Simulation summary

Task: estimate the LDA result for CsScS2 (P63/mmc) (-3% uniaxial strain along [1-100]).
Answer: calculated direct band gap 2.115 eV

Task: estimate the HSE06 result for LaPtInGa2 (F222).
Answer: calculated band gap 0.0 eV

Q: What does r2SCAN give for Ag3Te2 (P-3m1)?
A: The electrical resistivity at 300 K is 34 μΩ·cm.

Q: What does N12 give for Mg4CuZn (I422)?
A: The volume per atom is 18 A^3/atom.

Q: What does SCAN0 give for In2Ga2S5Se (C2) (-4.5% uniaxial strain along [100], other dimensions held)?
A: The calculated direct band gap is 2.392 eV.

Task: estimate the M06-SX result for Pd6InSb (P-6m2).
Answer: mean density of states in a window of roughly ±0.2 eV centred on EF 0.240 states/eV per atom

Q: What does PBEsol give for WRu2VC4 (Pmm2)?
A: The bulk modulus K is 371 GPa.

Task: estimate the PBEsol result for In3AlAsSb3 (Pm).
Answer: bulk modulus K 48 GPa

Task: estimate the PBEsol result for MgCdSn2O6 (Pm).
Answer: shear sound speed (polycrystalline) 2.583 km s⁻¹ and θD^el 357.6 K

Q: What does LAK give for KGaSe2 (I-42d)?
A: The ΔHf is -1.1 eV per atom.

Task: estimate the HSE06 result for FrPtF6 (R-3m) (remark: doubtful: the cell isn't fully relaxed).
Answer: lowest optical phonon frequency at Γ (imaginary shown as negative) 39.64 cm-1

Task: estimate the SevenNet-l3i5 (machine-learned potential) result for MgLa2TlN (P4/mmm).
Answer: ΔHf -0.7 eV per atom

Q: What does r2SCAN-L give for Ge3S2BrCl (Cm) (remark: doubtful: it includes the strain energy of another functional's geometry)?
A: The ΔHf is -0.4 eV per atom.

Task: estimate the PBEsol result for Ti2P (P-62m).
Answer: mean density of states in a window of roughly ±0.2 eV centred on EF 1.036 states/eV per atom

Q: What does r2SCAN+rVV10 give for CaAlSiN3 (P21)?
A: The average electron effective mass is 1.10 m_0.

Task: estimate the vdW-DF2 result for Zr3AgZn2 (P4mm).
Answer: mean density of states in a window of roughly ±0.2 eV centred on EF 0.774 states/eV per atom

Q: What does HSE06 give for PdPtAgGa (I4/mmm)?
A: The volume per atom is 15 A^3/atom.

Task: estimate the PET-OMat-S (machine-learned potential) result for Zr4InGa (C2/m).
Answer: bulk modulus K 91 GPa

Task: estimate the PBEsol result for Cs2ThAu2Te4 (C2/m).
Answer: ΔHf -0.9 eV per atom

Q: What does r2SCAN+rVV10 give for BN (P-6m2) (remark: doubtful: two programs disagree under rev-vdW-DF2)?
A: The κl,avg (300 K) is 243.9 W/mK, the lattice thermal conductivity perpendicular to the c axis at 300 K is 362.5 W/mK, the κL along the c axis at 300 K is 6.664 W/mK and the average κL at 300 K (isotopically pure) is 306.1 W/mK.
When BN (P63/mmc) is measured, the thermal conductivity is 390 W/(m K) (polycrystal, in the basal plane, 295 K, steady state). When BN (hexagonal, P63/mmc) is measured, the thermal conductivity is 1.7 W/(m K) (polycrystal, along c, 298 K, pyrolytic BN, textured). When BN (phase not stated) is measured, the thermal conductivity is 60 W/(m K) (ceramic, 298 to 373 K).

Task: estimate the r2SCAN+D3(BJ)-ATM result for Cs4BeP2 (R-3m).
Answer: volume per atom 40 A^3/atom

Task: estimate the r2SCAN result for Cr2MoRh6Pt3 (C2/m).
Answer: magnetization M 0.4 μB/atom

Q: What does PET-MAD-S 1.6 (machine-learned potential) give for RuRh3 (Pmmm) (remark: without LO-TO splitting)?
A: The highest phonon wavenumber at q = 0 (without LO–TO splitting) is 223 cm-1.

Q: What does MS2 give for hexagonal close-packed Al (-1.6% uniaxial strain along [0001])?
A: The mean density of states in a window of roughly ±0.2 eV centred on EF is 0.406 states/eV per atom, the avg. Fermi velocity vF is 15.22 10⁵ m/s and the applied uniaxial stress (σ > 0 for tension) is -1.958 GPa.